Computed values

## AlNiBN in P4/nmm
r2SCAN results
E_form: -0.38 eV atom⁻¹

## AlB3N4 in P-43m
rev-vdW-DF2 results
E_form: -1.15 eV atom⁻¹

## GaIn2As2Sb in I-4m2
PBEsol results
E_form: -0.14 eV atom⁻¹

## NbWAlC in P63mc
PBE results
E_form: -0.32 eV atom⁻¹

## SnS in P42/mmc
LDA results
E_form: -0.25 eV atom⁻¹
experimental value: SnS (Pnma): formation enthalpy -100 kJ/mol

## Sc4BiSb3 in Pm-3m
PBEsol results
E_form: -0.91 eV atom⁻¹

## Heusler YAu2In in Fm-3m
LDA results
E_form: -0.77 eV atom⁻¹

## CsCl-type RuSi in Pm-3m
optB88-vdW results
E_form: -0.41 eV atom⁻¹
experimental value: RuSi (phase not stated): formation enthalpy -15.9 kcal/mol, or -0.345 eV/atom (298 K)

## Al2TaRu3 in P4/mmm
PBEsol results
E_form: -0.65 eV atom⁻¹

## In4P3Sb in P-43m
MS2 results
E_form: -0.14 eV atom⁻¹

## Pb2SnSe2Te in I4/mmm
PET-MAD-S 1.6 (machine-learned potential) results
E_form: -0.54 eV atom⁻¹

## VWGe4 in P4/mmm
PBEsol results
E_form: -0.14 eV atom⁻¹

## cubic ZnTe
r2SCAN results
E_form: -0.57 eV atom⁻¹
experimental value: formation enthalpy -28.1 kcal/mol (298 K)

## Ag3VSe4 in I-43m
r2SCAN results
E_form: -0.25 eV atom⁻¹

## KICl2 in R-3m
r2SCAN results
E_form: -1.25 eV atom⁻¹

## RhCuAl in F-43m
SevenNet-0 (machine-learned potential) results
E_form: -0.15 eV atom⁻¹

## CaCuSb in P63/mmc
PBEsol results
E_form: -0.68 eV atom⁻¹

## LuVSe4 in I41/amd
r2SCAN results
E_form: -1.11 eV atom⁻¹

## RuIrSi2 in P4/mmm
PBEsol results
E_form: -0.52 eV atom⁻¹

## CaSnN2 in R-3m
PBEsol results
E_form: 0.03 eV atom⁻¹

## TaWSi in P3m1
PBEsol results
E_form: 0.18 eV atom⁻¹

## NaAs3 in R-3m
LDA results
E_form: 0.39 eV atom⁻¹

## ε-ZrH2 in I4/mmm
LDA results
remark: doubtful: it includes the strain energy of another functional's geometry
E_form: -0.86 eV atom⁻¹
experimental value: formation enthalpy -169 kJ/mol (single crystal, 298 K)

## K3AgCl4 in Pm-3m
PET-OMAD-S (machine-learned potential) results
E_form: -1.53 eV atom⁻¹

## MoWSi4 in Cmmm
LDA results
remark: doubtful: it includes the strain energy of another functional's geometry
E_form: -0.51 eV atom⁻¹

## Al3SbAs2 in I-4m2
PBEsol results
E_form: -0.30 eV atom⁻¹

## Hf3NbB8 in P6/mmm
RPBE results
remark: doubtful: it includes the strain energy of another functional's geometry
E_form: -0.95 eV atom⁻¹

## SnO2 in I-42d
PBE results
remark: doubtful: it includes the strain energy of another functional's geometry
E_form: -1.24 eV atom⁻¹
experimental value: SnO2 (rutile, P42/mnm): formation enthalpy -138.8 kcal/mol

## Ti2NbAl5 in P4/mmm
r2SCAN results
E_form: -0.43 eV atom⁻¹

## Zr3NbN4 in P4/mmm
PET-OMat-S (machine-learned potential) results
E_form: -1.60 eV atom⁻¹

## Ga3BP4 in P-43m
PBEsol results
E_form: -0.28 eV atom⁻¹

## LaMo2B2 in I4/mmm
PET-OMat-S (machine-learned potential) results
E_form: -0.10 eV atom⁻¹